Simulation summary

| crystal | space group | system | method | remark | result | lab value |
|---|---|---|---|---|---|---|
| CaPt3Y2 | P4/mmm, #123 | at the lattice parameters of CaSc2Pt3 | GGA-PBEsol | - | DOS near EF (about ±0.2 eV) 0.427 states/eV per atom; Drude plasma energy ħω_p averaged over directions 6.684 eV; unscreened plasma energy in the basal plane 6.658 eV; intraband plasma frequency ωp (E ∥ c) 6.736 eV; orientationally averaged ρλ figure of merit 9.864 10⁻¹⁶ Ω m²; resistivity–mean free path product in the basal plane 9.854 10⁻¹⁶ Ω m² | - |
| cubic zirconium trialuminide | - | at the lattice parameters of ZrPt3 | r²SCAN | - | DOS near EF (about ±0.2 eV) 0.416 states/eV per atom; ⟨vF⟩ 7.648 10⁵ m/s | - |
| WC-type molybdenum monophosphide | - | - | GGA-PBEsol | - | DOS near EF (about ±0.2 eV) 0.387 states/eV per atom; ⟨vF⟩ 6.276 10⁵ m/s; Drude plasma energy ħω_p averaged over directions 5.547 eV; unscreened plasma energy in the basal plane 5.246 eV; intraband plasma frequency ωp (E ∥ c) 6.106 eV; orientationally averaged ρλ figure of merit 11.05 10⁻¹⁶ Ω m² | - |
| KS7Se | Cm, #8 | - | vdW-DF3-opt2 | - | DOS near EF (about ±0.2 eV) 0.309 states/eV per atom | - |
| Hf2InN | P6_3/mmc, #194 | biaxially strained by +1% in the (11-20) plane | HSE | - | DOS near EF (about ±0.2 eV) 0.306 states/eV per atom; strain energy per atom 3.137 meV/atom; average in-plane stress (tensile positive) 3.052 GPa | - |
| BaHgInPd | R3m, #160 | - | GGA-PBEsol | - | DOS near EF (about ±0.2 eV) 0.594 states/eV per atom; ⟨vF⟩ 4.723 10⁵ m/s | - |
| AlIn | Pmmn, #59 | - | HSE | - | DOS near EF (about ±0.2 eV) 0.356 states/eV per atom; ⟨vF⟩ 13.09 10⁵ m/s | - |
| PPd2SnSr | I4mm, #107 | - | HSE | - | DOS near EF (about ±0.2 eV) 0.313 states/eV per atom; G_Hill 34.71 GPa; Hill Young's modulus EH 92.09 GPa; C11 153.3 GPa; C12 36.94 GPa; C13 71.05 GPa | - |
| GaZr2 | P6_3/mmc, #194 | - | vdW-DF-C09 | - | DOS near EF (about ±0.2 eV) 0.943 states/eV per atom | - |
| Co4MgSe3Te2 | P1, #1 | - | AM05 | - | DOS near EF (about ±0.2 eV) 0.851 states/eV per atom; spin polarization around the Fermi energy 0.20 %; largest local magnetic moment (spin contribution) 0.481 μB | - |
| Al2ScZn | F-43m, #216 | - | HSE | - | DOS near EF (about ±0.2 eV) 0.576 states/eV per atom | - |
| B6Hf2Mg | P6/mmm, #191 | - | r2SCAN+SOC | - | DOS near EF (about ±0.2 eV) 0.154 states/eV per atom | - |
| InBPAs | Pmm2 | - | r²SCAN | - | DOS near EF (about ±0.2 eV) 0.195 states/eV per atom | - |
| Mo3S2Se2Te2 | P3m1, #156 | - | rVV10 | - | DOS near EF (about ±0.2 eV) 0.465 states/eV per atom | - |
| V3W5 | P4/mmm, #123 | at the lattice parameters of Ta3W5 | HSE | - | DOS near EF (about ±0.2 eV) 0.554 states/eV per atom | - |
| CaMgAgEu | F-43m | - | LDA+U+SOC | not the ground state | DOS near EF (about ±0.2 eV) 0.802 states/eV per atom; largest local magnetic moment (spin contribution) 6.736 μB; magnitude of the largest atomic orbital magnetic moment 0.027 μB | - |
| Cd3HgPt4 | I4/mmm, #139 | - | GGA-PBEsol | - | DOS near EF (about ±0.2 eV) 0.261 states/eV per atom; G_Hill 52.30 GPa; Hill Young's modulus EH 142.4 GPa; C11 218.8 GPa; C12 137.3 GPa; C13 153.9 GPa | - |
| ZrTiC2 | Pmmn | - | rev-vdW-DF2 | - | DOS near EF (about ±0.2 eV) 0.150 states/eV per atom | - |
| Al3BSb4 | R3m, #160 | - | GGA-PBEsol | - | DOS near EF (about ±0.2 eV) 0.035 states/eV per atom | - |
| CsCl-type iron monoaluminide | - | - | AM05 | - | DOS near EF (about ±0.2 eV) 1.115 states/eV per atom; ⟨vF⟩ 3.077 10⁵ m/s; spin polarization around the Fermi energy -72.40 %; largest local magnetic moment (spin contribution) 0.750 μB | ordered moment = 0 μB (for Fe) |
| MoS4Sn | Amm2, #38 | - | TASK | - | DOS near EF (about ±0.2 eV) 0.248 states/eV per atom | - |
| BiCuPb | F-43m, #216 | P = 3 GPa | GGA-PBEsol | - | DOS near EF (about ±0.2 eV) 0.323 states/eV per atom; ⟨vF⟩ 6.086 10⁵ m/s | - |
| MnCo4Pd | P2/m | - | PBEsol+SOC | - | DOS near EF (about ±0.2 eV) 0.858 states/eV per atom; largest local magnetic moment (spin contribution) 3.346 μB; magnitude of the largest atomic orbital magnetic moment 0.081 μB | - |
| GeRhTi | P-62m, #189 | - | GGA-PBEsol | - | DOS near EF (about ±0.2 eV) 0.975 states/eV per atom; G_Hill 71.86 GPa; Hill Young's modulus EH 191.8 GPa; C11 295.9 GPa; C12 140.3 GPa; C13 157.0 GPa | - |
| GeTi2Zn | I4/mmm, #139 | - | HSE | - | DOS near EF (about ±0.2 eV) 0.457 states/eV per atom; ⟨vF⟩ 5.015 10⁵ m/s; G_Hill 76.34 GPa; Hill Young's modulus EH 191.8 GPa; C11 196.6 GPa; C12 108.8 GPa | - |
| BaGe2RhSn | I4mm, #107 | - | r2SCAN+SOC | - | DOS near EF (about ±0.2 eV) 0.352 states/eV per atom | - |
| Nb3Te | Pm-3n | - | r2SCAN+SOC | - | DOS near EF (about ±0.2 eV) 0.524 states/eV per atom | - |
| Ti4Co3Cu | Pmmm | +1.5% shear strain between [100] and [010] | r²SCAN | doubtful | DOS near EF (about ±0.2 eV) 0.601 states/eV per atom; spin polarization around the Fermi energy 44.10 %; largest local magnetic moment (spin contribution) 1.466 μB; strain energy per atom 0.852 meV/atom; σ_shear 1.354 GPa | - |
| Ge2Si4TaTi2 | C222, #21 | - | HSE | - | DOS near EF (about ±0.2 eV) 0.234 states/eV per atom | - |
| CrRh | Pmma, #51 | - | HSE | - | DOS near EF (about ±0.2 eV) 0.832 states/eV per atom; ⟨vF⟩ 4.348 10⁵ m/s | - |
| Au2CuPd2Sn | R3m, #160 | - | r²SCAN | - | DOS near EF (about ±0.2 eV) 0.364 states/eV per atom | - |
| L21 AlNi2Ta | - | biaxially strained by -0.5% in the (001) plane | r2SCAN+rVV10 | - | DOS near EF (about ±0.2 eV) 0.540 states/eV per atom; ⟨vF⟩ 3.853 10⁵ m/s; strain energy per atom 0.287 meV/atom; average in-plane stress (tensile positive) -0.781 GPa | - |